DFT results

[G0W0 from r²SCAN] BaSe3 in P-42_1m: lowest direct Eg^QP (G0W0 from r2SCAN) = 2.37 eV, ΔEg (direct minus fundamental, G0W0 from r²SCAN) = 0.09 eV [experiment: smallest direct gap 1.7 eV (powder, optical absorption edge)]
[G0W0 from r²SCAN] NaAsS2 in P21/c, start: r²SCAN: lowest direct Eg^QP (G0W0 from r2SCAN) = 2.52 eV, ΔEg (direct minus fundamental, G0W0 from r²SCAN) = 0.00 eV [experiment: band gap 2.23 eV]
[G0W0 from r²SCAN] LiH4BO4 in I-4: lowest direct Eg^QP (G0W0 from r2SCAN) = 9.35 eV, ΔEg (direct minus fundamental, G0W0 from r²SCAN) = 0.15 eV
[G0W0 from r²SCAN] TaRhSn in F-43m, start: r²SCAN: lowest direct Eg^QP (G0W0 from r2SCAN) = 1.88 eV, ΔEg (direct minus fundamental, G0W0 from r²SCAN) = 0.47 eV
[G0W0 from r²SCAN] BaTiS3 in P6_3mc, start: r²SCAN: lowest direct Eg^QP (G0W0 from r2SCAN) = 0.85 eV, ΔEg (direct minus fundamental, G0W0 from r²SCAN) = 0.00 eV [experiment: BaTiS3 (quasi-1D hexagonal, P63cm): band gap 0.28 eV (optical absorption)]
[G0W0 from r²SCAN] LaLuSe3 in Cmcm: lowest direct Eg^QP (G0W0 from r2SCAN) = 2.05 eV, ΔEg (direct minus fundamental, G0W0 from r²SCAN) = 0.40 eV
[G0W0 from r²SCAN] Cs2KP in P63/mmc, start: r²SCAN: lowest direct Eg^QP (G0W0 from r2SCAN) = 1.02 eV, ΔEg (direct minus fundamental, G0W0 from r²SCAN) = 0.18 eV
[G0W0 from r²SCAN] HfZr2Se4S2 in P-3m1, start: r²SCAN: lowest direct Eg^QP (G0W0 from r2SCAN) = 2.03 eV, ΔEg (direct minus fundamental, G0W0 from r²SCAN) = 0.63 eV
[G0W0 from r²SCAN] BeSO4 in Pc: lowest direct Eg^QP (G0W0 from r2SCAN) = 11.02 eV, ΔEg (direct minus fundamental, G0W0 from r²SCAN) = 0.21 eV
[G0W0 from r²SCAN] B1 AlN: lowest direct Eg^QP (G0W0 from r2SCAN) = 8.00 eV, ΔEg (direct minus fundamental, G0W0 from r²SCAN) = 1.11 eV [experiment: AlN (F-43m): smallest direct gap 5.93 eV (film, spectroscopic ellipsometry)]
[G0W0 from r²SCAN] BaTiO3 in C2221, start: r²SCAN: lowest direct Eg^QP (G0W0 from r2SCAN) = 3.92 eV, ΔEg (direct minus fundamental, G0W0 from r²SCAN) = 0.00 eV [experiment: BaTiO3 (tetragonal, P4mm): smallest direct gap 3.05 eV (single crystal, 298 K, from k^2 extrapolation, optical absorption edge)]
[G0W0 from r²SCAN] MgAl2S4 in I-4: lowest direct Eg^QP (G0W0 from r2SCAN) = 5.40 eV, ΔEg (direct minus fundamental, G0W0 from r²SCAN) = 0.05 eV [experiment: MgAl2S4 (Pnma): band gap 4.33 eV (single crystal, 13 K, optical absorption)]
[G0W0 from r²SCAN] orthorhombic CsSnBr3 in Pnma, start: r²SCAN: lowest direct Eg^QP (G0W0 from r2SCAN) = 1.85 eV, ΔEg (direct minus fundamental, G0W0 from r²SCAN) = 0.00 eV
[G0W0 from r²SCAN] LiBO2 in Pca2_1: lowest direct Eg^QP (G0W0 from r2SCAN) = 11.89 eV, ΔEg (direct minus fundamental, G0W0 from r²SCAN) = 0.26 eV [experiment: LiBO2 (P21/c): optical gap 7.56 eV (vacuum-UV transmission cutoff)]
[G0W0 from r²SCAN] Na6BiH2Br in Fm-3m, start: r²SCAN: lowest direct Eg^QP (G0W0 from r2SCAN) = 2.82 eV, ΔEg (direct minus fundamental, G0W0 from r²SCAN) = 0.00 eV
[G0W0 from r²SCAN] zinkosite (ZnSO4): lowest direct Eg^QP (G0W0 from r2SCAN) = 7.64 eV, ΔEg (direct minus fundamental, G0W0 from r²SCAN) = 0.10 eV